| crystal | symmetry | case | method | remark | result | expt. |
|---|---|---|---|---|---|---|
| MoTi3N2 | Imm2, no. 44 | - | PBE | - | lattice parameter a 4.167 angstrom; b-axis length 4.190 angstrom; unit cell dimension c 8.635 angstrom; crystal density 5.894 g/cm3; nearest-neighbor distance averaged over all atoms 2.028 angstrom; shortest Mo nearest-neighbour distance 2.061 angstrom | - |
| Nb2TaRe | P2/m | - | MACE-MPA-0 (machine-learned potential) | - | lowest Γ-point phonon frequency excluding acoustic modes (imaginary reported as negative) 125.8 cm⁻¹ | - |
| VWO4 | P2/m, no. 10 | uniaxial strain ∥ [001]: +1.5% | PBE | - | V/N 11 Å³/atom | - |
| Ni6PtFe | Pmm2, no. 25 | (001) biaxial strain, ε∥ = +1.5%, ε⊥ = 0 | LDA | - | DOS near EF (about ±0.2 eV) 1.314 states/eV per atom; near-EF spin polarization -69.55 %; largest local spin magnetic moment μ_spin 2.901 μB | - |
| GaAlInScN4 | Imma, no. 74 | - | PBEsol | - | longest In bond length in the first coordination shell 2.291 angstrom | - |
| TaVO4 | I-4m2, no. 119 | -3% equibiaxial strain in (110) | LAK | - | V/N 12 Å³/atom | - |
| ZrTiO4 | Cmmm, no. 65 | - | PBEsol | - | hole effective mass (harmonic mean over directions) 1.994 m₀ | - |
| inverse perovskite PbBa3O | - | - | PET-MAD-S 1.6 (machine-learned potential) | - | V/N 33 Å³/atom | volume 32.54 Å³/atom (diffraction) |
| K2SeBr6 | Fm-3m, no. 225 | (001) biaxial strain, ε∥ = +1%, ε⊥ = 0 | revPBE | - | computed band gap 1.5 eV | - |
| HgCd4S5 | P3m1, no. 156 | P3m1 chemical order, 10% hetero-pairs | PBEsol | - | crystal density 5.393 g/cm3; nearest-neighbor distance averaged over all atoms 2.529 angstrom; lattice parameter a 4.138 angstrom; unit cell dimension c 33.66 angstrom | HgCd4S5 (phase not stated): density 5.492 g/cm³ (orthorhombic, X-ray density from lattice parameters) |
| CdSc2SnO6 | P-6m2 | - | SevenNet-l3i5 (machine-learned potential) | - | Voigt–Reuss–Hill shear modulus 28.72 GPa; E_VRH 80.07 GPa; elastic stiffness c11 209.5 GPa; elastic stiffness c12 179.1 GPa; elastic stiffness c13 93.32 GPa; elastic stiffness c33 115.4 GPa | - |
| romarchite (SnO) | - | (001) biaxial strain, ε∥ = +1.5%, ε⊥ = 0 | PBE+D3(BJ) | - | E_strained − E_unstrained 3.649 meV per atom; mean in-plane stress (negative in compression) 2.476 GPa | - |
| zinc blende InAs | F-43m, no. 216 | uniaxial strain ∥ [111]: -1% | GFN1-xTB (tight binding) | - | E_strained − E_unstrained 0.417 meV per atom; uniaxial tensile stress (negative in compression) -0.481 GPa | - |
| SiCO4 | Cc, no. 9 | - | PBEsol | - | E_f -1.9 eV atom⁻¹ | - |
| SnTlLiAs2 | P-4m2, no. 115 | - | PBE | - | crystal density 5.322 g/cm3; nearest-neighbor distance averaged over all atoms 2.804 angstrom; lattice parameter a 4.393 angstrom; unit cell dimension c 7.759 angstrom; average of the 4 shortest interatomic distances from the As site 2.711 angstrom | - |
| Ni9PtFe2 | P4/mmm, no. 123 | +2% equibiaxial strain in (001) | EAM (force field) | - | E_strained − E_unstrained 3.617 meV per atom; mean in-plane stress (negative in compression) 2.338 GPa | - |
| NiO | P42/mmc, no. 131 | +2% axial strain along [100] at fixed cross-section | HSE06 | - | computed band gap 2.3 eV | unstrained NiO (NaCl type, Fm-3m): band gap 4.0 eV |
| WInO3 | Pm-3m, no. 221 | - | LAK | - | computed band gap 0.0 eV | - |
| Al4PtMn | I422, no. 97 | in the MnCuAl4 lattice | PBE | doubtful | near-EF spin polarization 13.36 % | - |
| TaMo3 | Cmmm | - | PBE | - | E_f -0.1 eV atom⁻¹ | - |
| SnCdSi2O6 | C2/c, no. 15 | - | r2SCAN | doubtful | hole effective mass (harmonic mean over directions) 1.451 m₀ | - |
| Ni2Zn2PAs | P4mm | - | PBEsol | - | V/N 13 Å³/atom | - |
| simple cubic Ge | Pm-3m | - | WC | - | DOS near EF (about ±0.2 eV) 0.472 states/eV per atom; mean Fermi speed 14.19 10⁵ m/s | - |
| GeBi2Te4 | I-4m2 | - | LDA | - | E_f 0.0 eV atom⁻¹ | GeBi2Te4 (R-3m): formation enthalpy -114 kJ/mol, or -0.169 eV/atom |
| TiO2 | P3221, no. 154 | +1.5% equibiaxial strain in (0001) | PBEsol | - | effective mass of electrons 1.15 m₀ | unstrained TiO2 (anatase, I41/amd): electron mass 1 m_e (single crystal) |
| W2MoO9 | Cmmm | -1% biaxial strain in the (010) plane | PET-OMAD-S (machine-learned potential) | - | E_strained − E_unstrained 4.566 meV per atom; mean in-plane stress (negative in compression) -4.947 GPa | - |
| Hg2Zn2SeSTe2 | Pmm2, no. 25 | - | SevenNet-0 (machine-learned potential) | - | E_f -0.4 eV atom⁻¹ | - |
| MnS2 | Fd-3m | - | PBEsol | - | V/N 17 Å³/atom | MnS2 (Pa-3): volume 18.76 Å³/atom (diffraction) |
| CdBaOS | R3m, no. 160 | - | SevenNet-l3i5+D3(BJ) (machine-learned potential) | doubtful: the cell is unstable against strain in DFT | elastic stiffness c11 -303.1 GPa; elastic stiffness c12 438.6 GPa; elastic stiffness c13 38.32 GPa; elastic stiffness c33 73.16 GPa; elastic stiffness c44 -98.36 GPa | - |
| ZnSnGe2O4 | Cm | - | rev-vdW-DF2 | - | hole effective mass (harmonic mean over directions) 1.598 m₀ | - |
| AlAuLu | F-43m, no. 216 | - | r2SCAN | - | V/N 23 Å³/atom | - |
| SnPbBa2O6 | P4/mmm, no. 123 | - | SevenNet-0 (machine-learned potential) | - | incompressibility 112 GPa | - |